monoclinic Y2ScInN4 (P2/m, monoclinic), -1.6% biaxial strain in the (001) plane / DFT-LDA / hole effective mass mh* harmonically averaged over directions: 0.418 m_0 / strain energy: 8.665 meV atom⁻¹ / mean in-plane normal stress in the tension-positive convention: -6.930 GPa
AlAs, -2% biaxial strain in the (001) plane / PBE+D3 / calculated band gap Eg: 1.39 eV [experiment: unstrained AlAs (F-43m): band gap 2.2 eV (298 K)]
VNbS4 (Cmmm), at 4 GPa / DFT-LDA / electronic density of states near the Fermi level (within about 0.2 eV): 0.614 states/eV per atom
chlorargyrite (AgCl), at 1 GPa / DFT (PBEsol) / electron effective mass m*: 0.25 m_0 [experiment: AgCl (Fm-3m) at ambient pressure: electron mass 0.302 m_e]
trigonal Ge3S5Se (P3m1, trigonal) / PBE+D3(BJ) / cell volume per atom: 19.8 Å³/atom
orthorhombic HfNiGe2 (Pmmn, orthorhombic) / LAK / electronic density of states near the Fermi level (within about 0.4 eV): 0.361 states/eV per atom
Ba2CaWO6 (I4/m) / DFT (PBEsol) / total (electronic + ionic) dielectric constant: 26.5
NiCu2 (I4/mmm), -0.8% biaxial strain in the (001) plane / DFT (PBE) / unit-cell edge length a: 2.518 Å / lattice parameter c: 10.87 Å / density: 8.949 g cm⁻³ / average nearest-neighbour interatomic distance: 2.518 Å / minimum distance from Ni to its nearest neighbors: 2.518 Å / d_max from Ni to its first coordination shell: 2.522 Å
orthorhombic SnGeSi2O8 (Imm2, orthorhombic), -1.2% biaxial strain in the (100) plane / DFT (PBEsol) / cell volume per atom: 9.2 Å³/atom
O3-NaCoO2 (R-3m) / DFT (PBEsol) / lowest ω_opt(Γ) (< 0 if imaginary): 198.5 cm-1
hexagonal PdNi (P-6m2, hexagonal), +0.75% biaxial strain in the (10-10) plane / AM05 / cell volume per atom: 12.8 Å³/atom
tetragonal TlGaBi2 (P4/mmm, tetragonal), -1% biaxial strain in the (001) plane / DFT (PBEsol) / mean in-plane normal stress in the tension-positive convention: -0.668 GPa
tetragonal SnSi5 (I-4m2, tetragonal) / PET-OMat-S (machine-learned potential) / E_form: 0.10 eV/atom
rock salt SnTe, +1% biaxial strain in the (001) plane / DFT (PBEsol) / cell volume per atom: 31.6 Å³/atom [experiment: unstrained SnTe (Fm-3m): volume 31.45 Å³/atom (diffraction)]
Li2TaNbO6 (R3) / DFT (PBE) / hole effective mass mh* harmonically averaged over directions: 1.991 m_0
SnO2 (P3221) / PET-OMAD-S+D3(BJ) (machine-learned potential) (remark: without LO-TO splitting) / maximum zone-center phonon frequency (no LO-TO splitting): 738 cm-1 [experiment: SnO2 (rutile, P42/mnm): highest zone-centre phonon 782 cm⁻¹ (single crystal, B2g, Raman active)]